Computed values

## cubic CaSiO₃ perovskite, -4.5% axial strain in the [001] direction
DD-RSH-CAM results
theoretical VBM–CBM gap: 7.69 eV

## GaTlSeTe in P6̄m2
rev-vdW-DF2 results
theoretical VBM–CBM gap: 0.00 eV

## HfLi₂F₆ in P3̄1m, under 6 GPa pressure
vdW-DF3-opt2 results
theoretical VBM–CBM gap: 7.68 eV

## BaGe₄O₉ in P321
SG4 results
theoretical VBM–CBM gap: 3.36 eV

## SnAg₂MgS₄ in P4̄2m
HSE06 results
theoretical VBM–CBM gap: 1.63 eV

## TiTa₃C₄ in Pm3̄m
TM results
theoretical VBM–CBM gap: 0.00 eV

## Ga2P2SnO8 in P-3, on the lattice of In2P2SnO8
HSEsol results
theoretical VBM–CBM gap: 4.89 eV

## NiKO₆I in P312
PBEsol+DMFT results
theoretical VBM–CBM gap: 1.82 eV

## Cu₉Ni in Cm
GAM results
theoretical VBM–CBM gap: 0.00 eV
measured: Cu0.9Ni0.1 (alloy): band gap 0 eV (metallic, no gap)

## α-PbO2-type GeO₂
PBEsol results
theoretical VBM–CBM gap: 1.90 eV
measured: GeO2 (rutile, P42/mnm): band gap 4.68 eV (10 K, optical absorption)

## Mo₅Ta₃ in Imm2, under 2 GPa pressure
HSE06 results
theoretical VBM–CBM gap: 0.00 eV

## CSe2 in Cmce
HSE06+D3(BJ) results
theoretical VBM–CBM gap: 2.64 eV

## Hf₄TeSe₃ in Cc, Cc chemical order, 38% hetero-pairs
r²SCAN results
theoretical VBM–CBM gap: 0.00 eV

## In₅P₄Sb in I4̄m2, +0.75% axial strain in the [001] direction
PBE0 results
theoretical VBM–CBM gap: 1.26 eV

## Fe3Ir in P4/mmm
LDA results
theoretical VBM–CBM gap: 0.00 eV

## NbRuBa₂O₆ in P4/mmm, P4/mmm chemical order, 67% hetero-pairs
HSE06 results
remark: doubtful: the k-mesh, or the interpolation on it, may be too coarse
theoretical VBM–CBM gap: 0.00 eV